Calculated properties

Q: What does CHGNet 0.3.0 (machine-learned potential) give for chalcopyrite ZnSnP₂ [I4̄2d]?
A: The volume is 23.2 Å³ per atom.

Q: What does PBEsol give for triclinic ordered AlIn₀.₅Ga₁.₅AsN₂ [P1]?
A: The volume is 14.7 Å³ per atom.

Q: What does r2SCAN give for alpha-cristobalite SiO₂?
A: The volume is 14.3 Å³ per atom.
In experiments on SiO2 (P41212), the volume is 14.27 Å³/atom (diffraction).

Task: estimate the PBE+D3 result for Ga4AlPAs4 [I-4m2].
Answer: volume 23.1 Å³ per atom

Task: estimate the PET-OMat-S (machine-learned potential) result for orthorhombic Hf₂ZrAl [Pmm2].
Answer: volume 21.1 Å³ per atom

Task: estimate the PBE result for orthorhombic Hf₂TaC₃ [Immm].
Answer: volume 12.0 Å³ per atom

Task: estimate the PBEsol result for MnSnO3 [R32] (remark: not the ground state).
Answer: volume 11.9 Å³ per atom
Experimentally, MnSnO3 (R-3) has a volume of 12.02 Å³/atom (diffraction).

Task: estimate the SevenNet-0+D3(BJ) (machine-learned potential) result for monoclinic InSe.
Answer: volume 25.5 Å³ per atom

Q: What does PBEsol give for hexagonal Th₂CoAu₃ [P6̄m2]?
A: The volume is 21.2 Å³ per atom.

Q: What does MACE-MPA-0 (machine-learned potential) give for wurtzite InSb [P6₃mc]?
A: The volume is 36.1 Å³ per atom.
Measurements on InSb (F-43m) find a volume of 34.12 Å³/atom (diffraction).

Task: estimate the MACE-MPA-0 (machine-learned potential) result for hexagonal TiCoSi [P6̄2m].
Answer: volume 12.9 Å³ per atom

Q: What does r2SCAN give for tetragonal ordered Ba₀.₅Sr₀.₂₅Ca₀.₂₅NbO₃ [I4/mmm]?
A: The volume is 13.4 Å³ per atom.